DFT results

RuRh2Pt6 (010) surface [No. 12], 3.9 Å film by r2SCAN+SOC => work function 5.6 eV
PtTe, (101)-oriented slab, about 14 Å thick, with O for the outermost Te by DFT (PBEsol) => work function 5.4 eV
Sc4RhPd3 (110) surface [No. 123], 11.3 Å film by DFT (r2SCAN) => work function 3.7 eV
Hf3Zr6N (010) surface [No. 36], 8.4 Å film by DFT (PBEsol) => work function 3.6 eV
Nb2Co3Cu (010) surface [No. 40], 12.3 Å film by DFT (r2SCAN) => work function 4.2 eV
VSe2 [No. 187], isolated sheet, 1 layer by DFT (LDA) => work function 5.8 eV [lab value: VSe2 (P-3m1): work function 5 eV (film, 1 layer, 300 K, synchrotron photoemission)]
MnFe (11-20) surface [No. 187], 7.3 Å film by DFT (PBEsol) (remark: doubtful) => work function 4.1 eV
V4Rh (010) surface [No. 12], 8.3 Å film by hybrid DFT (HSE06) => work function 4.5 eV